First-principles data

We ran MEAM (force field) on face-centered cubic Pt (uniaxially strained by +1.5% along [110]) and found that its average volume per atom is 15.1 Å3/atom. Measurements on unstrained Pt (Fm-3m) find a volume of 15.09 Å³/atom (diffraction).
We ran revPBE on c-BAs and found that its average volume per atom is 14.1 Å3/atom. Measurements on it find a volume of 13.63 Å³/atom (diffraction).